orthorhombic InGaAsSb (Pmm2, No. 25); DFT-PBE; formation energy: -0.18 eV/atom
trigonal W2TiReS8 (P3m1, No. 156), uniaxial strain ε = -2% along [11-20]; DFT-PBEsol (remark: doubtful); density of states within about 0.4 eV of the Fermi level: 0.308 states/eV per atom; spin polarisation near the Fermi level: 9.01 %; largest spin moment on one atom: 0.244 μB
tetragonal NiO (P4_2/mmc, No. 131); DFT-PBEsol (remark: without LO-TO splitting); highest zone-center phonon: 672 cm-1 [expt.: NiO (R-3m): highest zone-centre phonon = 398.6 cm⁻¹ (295 K, infrared reflectivity)]
Si-II; SCC-DFTB (tight binding); volume: 16.6 Å³/atom [expt.: Si (Fd-3m): volume = 20.02 Å³/atom (298 K, diffraction)]
orthorhombic Sc6AlN7 (Immm, No. 71); SevenNet-0+D3(BJ) (machine-learned potential); volume: 10.8 Å³/atom
trigonal Ca2PbF6 (P-3m1, No. 164); SevenNet-0 (machine-learned potential); volume: 15.2 Å³/atom
2H-InAs, under biaxial strain of +0.5% in the (0001) plane; hybrid DFT (HSE06); computed smallest direct gap: 0.494 eV [expt.: InAs (wurtzite, P63mc): band gap = 0.44 eV (nanostructure, 300 K, polarized photocurrent spectroscopy)]
monoclinic W2Mo2S3Se5 (Cm, No. 8), under biaxial strain of +1% in the (100) plane; r²SCAN+D3(BJ); electron effective mass: 0.56 m_e
trigonal ordered W0.5Mo0.5N (P3m1, No. 156), under biaxial strain of -1% in the (0001) plane; RPBE; computed band gap: 0.00 eV
Y3TaO7 (C2221), +2% uniaxial strain along [010], other dimensions held; DFT-PBEsol; computed smallest direct gap: 3.693 eV
Li3N (P6/mmm), +1% biaxial strain in the (0001) plane; PET-OMAD-S+D3(BJ) (machine-learned potential); lowest optical phonon at the zone centre (negative if imaginary): -73.24 cm⁻¹
monoclinic MnNiP2S6 (C2, No. 5); rev-vdW-DF2; magnetic moment: 0.30 μB/atom
trigonal RhCo6Ni5 (P3m1, No. 156), uniaxial strain ε = -0.8% along [0001]; DFT-PBE; magnetic moment: 1.18 μB/atom
HfTiMo2CN3 (P3m1), +3.6% uniaxial strain along [1-100]; PET-OMAD-S (machine-learned potential); energy relative to the unstrained cell: 15.54 meV/atom; uniaxial stress, positive in tension: 13.25 GPa
rhombohedral ordered In0.5Al0.5Sb (R3m, No. 160); PET-OMAD-S (machine-learned potential); shear modulus (Hill average): 24.87 GPa; Young's modulus (Hill average): 63.44 GPa; elastic constant C11: 84.09 GPa; elastic constant C12: 29.56 GPa; elastic constant C13: 26.12 GPa; elastic constant C33: 91.80 GPa
MnP-type CrP (Pnma, No. 62); DFT-PBEsol; density: 5.875 g/cm³; mean distance to the nearest neighbour: 2.283 Å; lattice constant a: 5.280 Å; lattice constant b: 3.016 Å; lattice constant c: 5.889 Å; mean distance from the Cr site to its 6 nearest neighbours: 2.334 Å [expt.: density = 5.49 g/cm³ (theoretical density), a = 5.36, b = 3.11, c = 6.02 Å (on the paper's own axes)]
monoclinic SrCaCd4As4 (C2/m, No. 12); DFT (r2SCAN); computed band gap: 0.70 eV
rhombohedral ScGaO3 (R32, No. 155); DFT-PBEsol; formation energy: -2.74 eV/atom
hexagonal MnTe (P6_3/mmc, No. 194); DFT-PBE (remark: doubtful); density of states within about 0.2 eV of the Fermi level: 0.307 states/eV per atom
tetragonal Ba2ZrPbO6 (P4/mmm, No. 123), under biaxial strain of -1.5% in the (001) plane; DFT-PBE (remark: doubtful: the gap is so narrow that the bands may be inverted); electron effective mass: 0.19 m_e
orthorhombic PtSi, under biaxial strain of -2.4% in the (001) plane; DFT-PBE; lattice constant a: 5.523 Å; lattice constant b: 3.538 Å; lattice constant c: 6.141 Å; density: 12.35 g/cm³; mean distance to the nearest neighbour: 2.428 Å; shortest distance from Si to its first shell of neighbours: 2.428 Å [expt.: PtSi (Pnma): a = 5.61, b = 3.6, c = 5.95 Å (powder, X-ray diffraction, on the paper's own axes); unstrained PtSi (MnP type, Pnma): density = 12.394 g/cm³ (X-ray density)]
tetragonal Pb2HfRuO6 (P4/mmm, No. 123), 6 GPa; MACE-MPA-0 (machine-learned potential); volume: 13.2 Å³/atom
Ba2ZrTiO6 (P4/mmm); DFT-PBE (remark: doubtful); electron effective mass: 0.71 m_e
wolframite InTaO4 (P2/c); HSE06@PBE; computed smallest direct gap: 5.638 eV